Computed values

Compound; Space group; Case; Theory; Remark; Cell volume per atom [Å³/atom]; measured
AuZn2Ga intermetallic; P4/mmm, tetragonal; -; PET-MAD-S 1.6 (machine-learned potential); -; 16.0; -
niobium tetrafluoride; I4/mmm, tetragonal; -; r2SCAN+rVV10; -; 12.9; -
KInCl2 (potassium indium chloride); R-3m, rhombohedral; -; hybrid DFT (HSE06); -; 42.1; -
Ta3Ag intermetallic; Pm-3n, cubic; -; DFT (r2SCAN); -; 17.7; -
NaLiSeO4; I-4; -; DFT (r2SCAN); -; 14.7; -
A15 V3Au; Pm-3n, cubic; biaxial ε_∥ = -1.2%, (001) plane; OFR2; -; 13.8; unstrained V3Au (Pm-3m): volume = 15.57 Å³/atom (diffraction)
TiNbWAl; Cmm2; -; PET-OMAD-S (machine-learned potential); -; 16.2; -
Pb3SnSe3S; Cm, monoclinic; -; DFT (r2SCAN); -; 28.4; -
Si2STeSe2; Cm, monoclinic; -; r2SCAN+rVV10; -; 29.5; -
La3AuGa2; P4/mmm; -2.25% biaxial strain in the (001) plane; PET-OMat-S (machine-learned potential); -; 26.5; -
CsCaAs (cesium calcium arsenide); P4/nmm, tetragonal; -; BEEF-vdW; -; 38.7; -
Sn4S7Te; R3m; -; HISS; -; 24.4; -
MgCuZn intermetallic; Imma, orthorhombic; -; mBEEF; -; 14.8; -
Hg2SiS4; I-42m, tetragonal; -; DFT (LDA); -; 23.1; -
MnIrCoSi (manganese iridium cobalt silicide); F-43m, cubic; under an applied pressure of 12 GPa; DFT (PBEsol); -; 11.6; -
AgGa3As2Te2; P-4m2; -; DFT (LDA); -; 25.4; -
CaMg2Cd3 intermetallic; P4/mmm, tetragonal; -; hybrid DFT (HSE06); -; 23.7; -
RbZnLuBr6 (rubidium zinc lutetium bromide); P312, trigonal; -; DFT (r2SCAN); -; 35.8; -
Hg3SSe2; C2/c, monoclinic; -; CAM-B3LYP; doubtful: it relaxed to a cell whose proportions differ from the given one's by over 8%; 33.3; -
TiS3; Cmcm; +0.75% biaxial strain in the (010) plane; DFT (LDA); -; 17.7; unstrained TiS3 (P21/m): volume = 18.12 Å³/atom (293 K, diffraction)
aluminum niobate; I-4m2, tetragonal; biaxial ε_∥ = -2%, (001) plane; DFT (r2SCAN); -; 11.2; -
Sr2K2NiO2S2; I4/mmm; -; DFT (PBEsol); -; 19.0; -
VMoSSe3; P3m1, trigonal; -; HSE06+D3(BJ); -; 18.2; -
lutetium pyrosilicate; C2/m, monoclinic; biaxial ε_∥ = +1.5%, (100) plane; PET-MAD-S 1.6 (machine-learned potential); -; 12.7; unstrained Lu2Si2O7 (C2/m): volume = 12.51 Å³/atom (293 K, diffraction)